MACE-MPA-0 (machine-learned potential) predicts that orthorhombic YGe₃ (#63) (+2.4% equibiaxial strain in (010), other strain components zero) has a lowest zone-center optical phonon frequency (negative if imaginary) of -52.91 cm^-1. BEEF-vdW gives Pb3CdSe2Te2 (R-3m) a calculated bandgap energy of 0.7 eV. r2SCAN gives tetragonal ordered In₀.₂₅Al₀.₇₅P (#115) (external pressure of 0.5 GPa) (remark: without LO-TO splitting) a highest-frequency Γ mode without LO–TO splitting of 465 cm^-1. HSE06 gives orthorhombic PbMg₄Se₅ (#44) (fixed PbCd₄Se₅ cell) a calculated bandgap energy of 2.4 eV. BLYP predicts that A15 Cr₃Si (-1% (111) biaxial strain) has a density of states within about 0.2 eV of the Fermi energy of 0.733 states/eV per atom, an energy relative to the unstrained structure of 3.019 meV atom⁻¹ and an average of the two in-plane principal stresses (tension taken as positive) of -4.343 GPa. DD-r2SCANH gives orthorhombic KC (#71) a calculated bandgap energy of 6.5 eV. HSE06 predicts that hexagonal Fe₃InSn₂ (#191) (remark: not the ground state) has a net spin moment of 1.3 μB per atom. HSE06 predicts that tetragonal SrIr₂Si₂ (#139) has a calculated bandgap energy of 0.0 eV. PET-MAD-S 1.6 (machine-learned potential) predicts that cubic ZnSe (-1% (110) biaxial strain) has an energy relative to the unstrained structure of 1.733 meV atom⁻¹ and an average of the two in-plane principal stresses (tension taken as positive) of -1.225 GPa. r2SCAN+rVV10 gives triclinic ordered ScAl₀.₇₅Ga₀.₂₅O₃ (#2) an average volume per atom of 9 Å3/atom. r2SCAN predicts that monoclinic Na₂Li₂HfO₄ (#12) has a CBM effective mass of 0.59 m_0. PBEsol+U gives tetragonal Zr₂N₂O (#139) a calculated min. direct gap of 1.872 eV. vdW-DF3-opt2 gives KIrTe2 (P63/mmc) a lowest zone-center optical phonon frequency (negative if imaginary) of 23.74 cm^-1. HSE06 gives trigonal TiMn₂S₆ (#164) a net spin moment of 0.7 μB per atom. r2SCAN gives ScGaWO6 (P-31c) an average volume per atom of 11 Å3/atom. LDA gives trigonal Pd₉Cd₂In (#164) a density of states within about 0.4 eV of the Fermi energy of 0.874 states/eV per atom. PBEsol predicts that tetragonal Cu₄SO₃ (#121) has an E_f of -0.4 eV atom⁻¹. PBEsol gives orthorhombic BaS₃ (#63) a calculated min. direct gap of 0.805 eV. As measured, BaS3 (P-421m) has an optical gap of 2.6 eV (give or take 0.1, at room temperature, from a Tauc plot of transmittance, on a polycrystalline film). r2SCAN gives monoclinic K₂ThAu₂Te₄ (#12) (remark: doubtful: the cell is unstable against strain in DFT) a bulk elastic modulus of 16 GPa. PBEsol gives orthorhombic MnCoPtAu (#47) (remark: not the ground state) an average volume per atom of 14 Å3/atom. r2SCAN predicts that HfTi2Fe6Sn3 (Immm) has a calculated bandgap energy of 0.4 eV. r2SCAN predicts that TaNi2B2 (I4/mmm) (on the lattice of HfNi2B2) has a ρλ along the c-axis of 5.344 10⁻¹⁶ Ω m². HSE06 predicts that hexagonal Nb₂Ni (#194) has an E_f of 0.1 eV atom⁻¹. r2SCAN gives Y6AsPSe4 (C2/m) an E_f of -2.0 eV atom⁻¹. vdW-DF3-opt1 gives hexagonal LaRh₂Zn₃ (#191) (remark: doubtful: it includes the strain energy of another functional's geometry) an E_f of -0.5 eV atom⁻¹. r2SCAN+D3(BJ) gives triclinic SnSi₂P₃ (#1) a theoretical density of 3.317 g/cc, an average distance from each atom to its closest neighbor of 2.300 Å, a lattice parameter a of 6.300 Å, a b of 6.301 Å, a unit-cell edge length c of 8.078 Å and an average distance d_avg from Si to the 4 nearest atoms of 2.319 Å. HSE06 gives rhombohedral ordered MgSn₀.₅Ge₀.₅Se₃ (#146) an E_f of -0.6 eV atom⁻¹. vdW-DF3-opt2 predicts that cubic HfAuMg₂ (#216) (remark: without LO-TO splitting) has a highest-frequency Γ mode without LO–TO splitting of 285 cm^-1. HSE06 gives orthorhombic Nb₂PtAl₃ (#65) (+1% (001) biaxial strain) a calculated bandgap energy of 0.0 eV. PBEsol gives PtZn2In (I-4m2) an average volume per atom of 16 Å3/atom. PBEsol predicts that CuAgAl2S2Se2 (P1) has a lowest zone-center optical phonon frequency (negative if imaginary) of 47.07 cm^-1. r2SCAN+SOC gives tetragonal MoFe₂InN (#123) a net spin moment of 0.8 μB per atom.